First-principles data

HSEsol run on GaSc2N3 (#164), (10-10) surface, 10.9 Å thick film finished: electron affinity = 3.04 eV
SevenNet-l3i5 (machine-learned potential) run on Sc4InN5 (Immm), (010) surface, 9.0 Å film finished: surface energy = 0.96 J/m²
r²SCAN+D3(BJ) run on 1T-SnSe2, nanosheet, 1-layer finished: cleavage energy = 0.29 J/m²
PBE run on Pt3Ge (C2/m), (010) surface, 3.9 Å film finished: surface energy = 1.91 J/m²
LAK run on SnSSe (#8), nanosheet, 1-layer (remark: doubtful) finished: ionization potential = 6.45 eV
LDA run on W2MoS6 (Cm), sheet, 2 layers (remark: doubtful) finished: ionization potential = 5.60 eV
PBEsol run on ZnGePAs (#160), (11-20) surface, 8.0 Å thick film finished: electron affinity = 4.72 eV
PBEsol run on Mo2C (#60) finished: lattice constant a = 4.703 Å, lattice constant b = 6.007 Å, lattice constant c = 5.174 Å, density = 9.266 g/cm³, mean distance to the nearest neighbour = 2.081 Å, shortest distance between two atoms = 2.081 Å [expt.: a = 4.737, b = 6.032, c = 5.202 Å (powder XRD, on the paper's own axes), density = 9.18 g/cm³ (orthorhombic, 298 K)]
PBEsol+D3 run on In3Sb3SeS2Te6, nanosheet (remark: doubtful: it includes the strain energy of another functional's geometry) finished: energy of mixing from InSbSeTe2 and InSbSTe2 as such sheets = -0.484 meV/atom
PBE run on ScAlO3 (#161), (11-20) surface, 5.1 Å thick film finished: ionization potential = 6.42 eV
PBE run on zinc-blende ScN (F-43m) finished: lattice constant a = 4.895 Å, density = 3.339 g/cm³, mean distance to the nearest neighbour = 2.120 Å, mean distance from Sc to its 4 nearest neighbours = 2.120 Å [expt.: ScN (phase not stated): density = 4.21 g/cm³ (theoretical density, cubic)]
PBE run on Ge2Si (#6), substitutional Ga on the Si site (Ga_Si) (site 2 of 4), sublattice concentration 1/8 finished: substitution energy = 0.24 eV
PET-OMat-S (machine-learned potential) run on WPO5 (#129) finished: elastic Debye temperature = 545.2 K
PBE+D3 run on BiSbSeTe2 (#10), nanosheet, layer count 2 finished: electron affinity = 4.51 eV
PBE run on Na2Au3 (#71) finished: lowest optical phonon at the zone centre (negative if imaginary) = 37.56 cm⁻¹
PBE run on ordered NiGe0.5Si0.5 (#26), (010) surface, 11.5 Å thick film finished: work function = 4.37 eV